Within PBEsol, the NiHfSi4(11-20) surface (space group R-3m) (7.3 Å slab) is found to have a work function of 4.57 eV.
the ordered Ge0.5Si0.5O2(010) surface (space group P2_1/c) (6.6 Å slab) was studied in MACE-MPA-0 (machine-learned potential), where its surface energy equals 0.96 J/m².
Within PBEsol, a neutral W vacancy in ReO3-type WO3 (periodic cell with 32 atoms) is found to have a net spin moment of the cell of 6 μB and a largest spin moment on one atom of 0.718 μB.
A sheet of HfSn2S5Se (space group Cm) (2 layers) was studied in rev-vdW-DF2, where its hole mass (harmonic mean over directions) equals 0.385 m_e.
Al3Ga5N3Sb5 (space group P3m1) was studied in SevenNet-0 (machine-learned potential) (remark: doubtful: it relaxed to a cell whose proportions differ from the given one's by over 8%), where its volume equals 21.9 Å³ per atom.
AuAlSe2 (space group Pmn21) was studied in PBE+D3 (remark: doubtful: it includes the strain energy of another functional's geometry), where its formation energy equals -0.40 eV per atom.
A neutral O vacancy (next to 1 Ti) in tetragonal TiBaO3 (space group P4mm) (periodic cell with 30 atoms) was studied in PBE, where its mean outward shift of the defect site's first shell of neighbours equals 0.420 Å and its largest shift of a host atom equals 0.420 Å.
Within LAK, Sn substituting for Bi in a sheet of Bi2MnTe4 (25% Sn substitution) (remark: doubtful) is found to have a work function of 4.84 eV.
A neutral Mg vacancy in half-Heusler SnAuMg (24 atoms per supercell, pure elements as reference) was studied in PBEsol, where its formation energy equals 1.95 eV.
The (010) surface of Hf2TiCN2 (space group Imm2) (9.0 Å film) was studied in PBE+rVV10L (remark: doubtful: it includes the strain energy of another functional's geometry), where its surface energy equals 1.78 J/m².
A sheet of Si3H (with Cl for the outermost H) was studied in PBEsol, where its mean distance to the nearest neighbour equals 2.203 Å, its height between the outermost atoms equals 11.20 Å and its distance from a replaced site to the nearest atom of the rest of the film equals 2.062 Å.
Within RPBE, Pt substituting for Cu (site 3 of 4) in Al3Cu4Ag3 (space group P3m1) (25% Pt substitution) is found to have a density of states within about 0.4 eV of the Fermi level of 0.307 states/eV per atom.
Within RPBE, D022 Al3Ti (space group I4/mmm) is found to have a density of states within about 0.2 eV of the Fermi level of 0.428 states/eV per atom and a mean Fermi velocity of 4.663 10⁵ m/s.
the In2Au4Rb(101) surface (space group I4/mcm) (6.0 Å slab) was studied in r²SCAN+SOC, where its work function equals 3.41 eV.
HfGe2SiO8 (space group Pm) was studied in PBE0, where its calculated band gap equals 4.41 eV.
As measured, bulk BiSb3Te6 (alloy, R-3m) has a band gap of 0.17 eV (FTIR absorption edge). Within LDA, a 2D sheet of BiSb3Te6 (space group Pm) (N = 2 layers) is found to have a calculated band gap of 0.42 eV.
Within Stillinger-Weber (force field), the ordered Cd0.4Zn0.6S0.8Se0.2(11-20) surface (space group R3m) (7.9 Å slab) is found to have a surface energy of 0.99 J/m².
CGeSi14 (space group P-42m) was studied in r2SCAN, where its calculated widest gap near the Fermi level equals 0.315 eV and its calculated gap between filled and empty levels equals 0.315 eV.
the ordered Sc0.5Ga0.25Al0.25N(110) surface (space group P4/mmm) (10.8 Å slab) was studied in MACE-MPA-0 (machine-learned potential), where its surface energy equals 0.89 J/m².
Within LDA, Si4Ge3C (space group P-43m) is found to have a volume of 17.4 Å³ per atom.
Within HSE03, the PdHfSi(010) surface (space group Pnma) (3.9 Å slab) is found to have a work function of 4.48 eV.
In experiments on bulk BeTe (F-43m), the band gap is 2.8 eV (indirect). Within HSE06@PBE, the B3 BeTe(110) surface (13.9 Å slab) is found to have a calculated band gap of 2.17 eV.
A 2D sheet of CdI2 (space group R3m) (1-layer slab) was studied in HSE06+D3(BJ), where its ionization potential equals 6.96 eV.
A neutral Hg vacancy in CdHgAsI (space group R3m) (28-atom cell) was studied in PBE0 (remark: doubtful), where its net spin moment of the cell equals 2.001 μB.
Within PBEsol, the CGeSi4(010) surface (space group Imm2) (3.6 Å slab) is found to have a mean distance to the nearest neighbour of 2.066 Å, a distance between the film's outermost nuclei of 5.519 Å and a shortest distance between two atoms of 1.804 Å.
W4SeS7 (space group R3m) was studied in r2SCAN (remark: doubtful: it includes the strain energy of another functional's geometry), where its formation energy equals -0.87 eV per atom.
Within LDA, ZnMg2As2P4 (space group P-42m) is found to have a volume of 21.0 Å³ per atom.
A 2D sheet of PbO (space group Pmn2_1) (N = 2 layers) was studied in HSE06@PBE, where its ionization potential equals 5.45 eV.
As measured, La2O3 (Ia-3) has a volume of 18.62 Å³/atom (diffraction). hexagonal La2O3 was studied in SevenNet-l3i5 (machine-learned potential), where its volume equals 16.6 Å³ per atom.
Within PBE, WCrN2 (space group P-3m1) is found to have a volume of 9.2 Å³ per atom.
the NiPtSi(100) surface (space group I-4m2) (3.9 Å slab) was studied in r2SCAN (remark: doubtful: it includes the strain energy of another functional's geometry), where its surface energy equals 1.72 J/m².
Bi substituting for Sn in HfSnPtSe6 (space group P3m1) (1 in 4) was studied in HSE06 (remark: doubtful: the moment doesn't fit the electron count, so bands are partly filled on this k-mesh), where its net spin moment of the cell equals 0.500 μB and its largest spin moment on one atom equals 0.045 μB.